With PET-OMat-S (machine-learned potential), we obtain for cubic Al3BN4 in P-43m, no. 215 (-0.5% biaxial strain parallel to (110)) a volume of 9.3 Å³/atom.

Experiment gives SiO2 (P3221) a volume of 12.58 Å³/atom (diffraction). Calculations on α-quartz SiO2 with non-SCC DFTB (tight binding) yield a volume of 12.3 Å³/atom.

Calculations on ZnIn3AsTe4 in P1 with HISS yield a volume of 32.4 Å³/atom.

With LDA, we obtain for Lu2Zr2O7 pyrochlore a volume of 12.3 Å³/atom.